Calculated properties

At the RPBE level, O3-NaVS2 (remark: not the ground state) shows an electronic DOS in a window of about ±0.2 eV centered on the Fermi energy of 1.042 states/eV per atom, an average electron speed at the Fermi level of 0.777 10⁵ m/s, a spin polarisation of the electronic states near the Fermi level of 100 % and a max. atomic spin moment ms of 1.729 Bohr magnetons. According to SevenNet-0 (machine-learned potential), GaTaCSi in P3m1 (pressure: 1.5 GPa) has a V/N of 15.8 Å³/atom. At the PBE+U level, NaNiTaO4 in P4_322 shows a formation energy of -2.46 eV atom⁻¹. At the HSE06 level, Mn2Ta2O7 in Fd-3m (remark: not the ground state) shows a net spin moment of 0.91 μB per atom. At the PBE+U level, CdTiO3 in R3c (remark: doubtful: it includes the strain energy of another functional's geometry) shows an energy relative to the Imma phase of -8.52 meV atom⁻¹. According to r2SCAN, Sn3CO8 in C2 (remark: doubtful: it includes the strain energy of another functional's geometry) has a formation energy of -1.50 eV atom⁻¹. According to MEAM (force field), PdCu5 in C2/m (under biaxial strain of +0.8% in the (010) plane) has an E_strain of 1.057 meV atom⁻¹ and a direction-averaged in-plane stress σip (positive for tension) of 1.742 GPa. At the WC level, ScAlN2 in R3m shows an electron effective mass of 1.76 mₑ. According to rev-vdW-DF2, ZnSnO2 in P4/nmm has a cell parameter a of 3.941 Å, a unit cell dimension c of 8.801 Å, a mass density of 5.249 g/cm^3, an average nearest-neighbor distance of 2.141 Å, a shortest Sn–neighbor distance in the first coordination shell of 2.270 Å and a largest Sn–ligand distance in the first coordination shell of 2.270 Å. According to PBEsol, Mg2CdZnS4 in P4mm (pressure: 4.5 GPa) has a volumetric strain of -4.682 %. At the PBE level, cubic perovskite RbMnF3 (uniaxial strain ε = +3% along [110]) shows a theoretical band gap Eg of 2.83 eV. According to LDA, BaNbS3 in P63/mmc has a V/N of 21.7 Å³/atom. According to WC, Hf3TiO8 in P-4m2 has an electron effective mass of 1.19 mₑ. According to HSE06@PBE, a two-dimensional structure of ZrHf2S6 has an electron affinity of 4.79 eV. At the PET-OMAD-S (machine-learned potential) level, SnGe9 in Cm shows a formation energy of 0.02 eV atom⁻¹. According to MACE-MPA-0+D3(BJ) (machine-learned potential), Ta2O5 in C2/m (started as C2) has a formation energy of -2.99 eV atom⁻¹. Measurements on Ta2O5 (β, orthorhombic) find a formation enthalpy of -2045.3 kJ/mol. At the PBEsol level, AgCu3Ni2Sn2 in Pm (biaxially strained by +2% in the (001) plane, cell otherwise fixed) shows an average nearest-neighbor distance of 2.614 Å, a shortest Ni–neighbor distance in the first coordination shell of 2.625 Å and a largest Ni–ligand distance in the first coordination shell of 2.949 Å. At the PBE level, ZrMoN2 in P-3m1 (under biaxial strain of -1.5% in the (0001) plane) shows an electronic DOS in a window of about ±0.2 eV centered on the Fermi energy of 0.290 states/eV per atom, an E_strain of 8.592 meV atom⁻¹ and a direction-averaged in-plane stress σip (positive for tension) of -8.459 GPa. According to MACE-MPA-0 (machine-learned potential), FeCrSiGe in P2_1 has a softest optical mode frequency at q = 0 (negative if unstable) of 106.1 cm^-1. According to r2SCAN, MgSiO3 in Cm has a formation energy of -2.75 eV atom⁻¹. In the lab, MgSiO3 (Pbca) shows a formation enthalpy of -3.204 eV/atom (298.15 K, critical evaluation of calorimetric and phase-equilibrium data). At the PBE+D3(BJ) level, NbMo3S3Se2Te3 in Pm shows a V/N of 20.7 Å³/atom. According to PBE+U, Lu3Eu2Si3 in P6_3/mcm has a V/N of 25.6 Å³/atom. At the LDA level, BaCa2Ti3O9 in Cmmm shows a theoretical smallest direct gap of 2.024 eV. According to PBE+D3(BJ), Sb2STe2 in R3m (under biaxial strain of +1.5% in the (0001) plane) has a cell parameter a of 4.207 Å, a unit cell dimension c of 28.19 Å, a mass density of 6.119 g/cm^3, an average nearest-neighbor distance of 2.914 Å, a shortest Sb–neighbor distance in the first coordination shell of 2.748 Å and a largest Sb–ligand distance in the first coordination shell of 3.199 Å.